DFT results

At the DFT (LDA) level, MgO shows a bulk modulus K of 161 GPa. In experiments on MgO (Fm-3m), the bulk modulus is 167 GPa (rock-salt, extrapolated to the athermal limit). According to DFT-PBEsol, tetragonal Ni5GeSi (#123) has a cell volume per atom of 11 Å3/atom. According to DD-RSH-CAM, trigonal ordered In0.5Al0.5As (#156) (-1% biaxial strain in the (11-20) plane) has a theoretical Eg (direct) of 1.366 eV. At the PET-MAD-S 1.6 (machine-learned potential) level, rock-salt InP (Fm-3m) (-1.5% biaxial strain in the (001) plane, other dimensions held) shows a strain energy Es of 6.011 meV per atom and a mean biaxial stress (tension positive) of -3.242 GPa. At the DFT-r2SCAN level, tetragonal Li2CN2 (#139) (+1% biaxial strain in the (001) plane) shows a cell volume per atom of 12 Å3/atom. In experiments on unstrained Li2CN2 (I4/mmm), the volume is 11.78 Å³/atom (diffraction). At the DFT-PBEsol level, MnPd5 (Cmmm) shows a mean density of states in a window of roughly ±0.2 eV centred on EF of 1.152 states/eV per atom, a spin polarization near EF of 12.72 %, a max. atomic spin moment ms of 3.820 Bohr magnetons and an orbital moment of the most magnetic element of 0.010 Bohr magnetons. According to DFT-HSE06, InGa3P3As (R3m) has a theoretical Eg (direct) of 1.195 eV. At the SevenNet-l3i5 (machine-learned potential) level, tetragonal MgTi2Pt9 (#123) shows a bulk modulus K of 212 GPa.